Calculated properties

- MgAgP (No. 62), ε_biax = +1.5% in the (001) plane: CHGNet 0.3.0+D3(BJ) (machine-learned potential) volume per atom 17.2 Å3/atom
- CuS (No. 131): MACE-MPA-0 (machine-learned potential) volume per atom 18.0 Å3/atom; vs measured: CuS (P63/mmc): volume = 16.97 Å³/atom (diffraction)